Calculated properties

At the r2SCAN level, a sheet of NbReS4 shows an ionization energy of 5.90 eV. According to PET-OMAD-S (machine-learned potential), a sheet of SbBiSeTe2 has a formation energy per atom of -0.22 eV per atom. At the LDA level, MgO (magnesium monoxide) (-1.5% (111) biaxial strain) (remark: without LO-TO splitting) shows a maximum zone-center phonon frequency (no LO-TO splitting) of 434 cm⁻¹. When unstrained MgO (rocksalt, Fm-3m) is measured, the highest zone-centre phonon is 396.5 cm⁻¹ (single crystal, 295 K, infrared reflectance). According to PET-OMat-S (machine-learned potential), ordered Al₀.₇₅Ga₀.₂₅P [P-43m] (+1.5% uniaxial deformation along [001]) has a strain energy per atom of 1.408 meV per atom and a uniaxial stress (tension positive) of 1.411 GPa. According to MACE-MPA-0+D3(BJ) (machine-learned potential), AlGa3O6 [Cm] has a modulus of rigidity (Hill average) of 76.81 GPa, a polycrystalline Young's modulus (Hill) of 199.9 GPa, a Poisson's ratio (Hill) of 0.301, a vL (polycrystal) of 7.157 km/s, a speed of sound (shear waves, polycrystal) of 3.817 km/s and a Debye temperature derived from elastic moduli of 580.5 K. At the PBEsol level, ordered Sc₀.₂₅Al₀.₇₅N [P3m1] (4 GPa) shows a dilatation ΔV/V of -2.088 %. According to PET-OMAD-S (machine-learned potential), Pb6S3SeTe2 [C2/m] has a lowest q = 0 optical phonon frequency ν_opt (minus sign if imaginary) of 22.17 cm⁻¹. At the r2SCAN level, Au3Ge [Fm-3m] (at 15 GPa) shows a N(E) within ~0.2 eV of EF of 0.153 states/eV per atom, a ⟨vF⟩ of 13.64 10⁵ m/s, an elastic tensor component C11 of 200.9 GPa, an elastic tensor component C12 of 205.2 GPa and an elastic tensor component C44 of 36.34 GPa. At the LDA level, AlSc₃O₆ [R-3] shows a formation energy per atom of -3.78 eV per atom. According to PBEsol0, Y2CdSe4 [Fd-3m] has a calculated electronic band gap of 2.06 eV. At the HSE06@PBE level, ordered Cd₀.₅Hg₀.₅I₂ [P-4m2] (-0.75% (001) biaxial strain) shows a calculated electronic band gap of 2.39 eV. According to r²SCAN+rVV10, HfTi₂PbO₆ [P4/mmm] has a net magnetic moment μ of 0.19 Bohr magnetons per atom.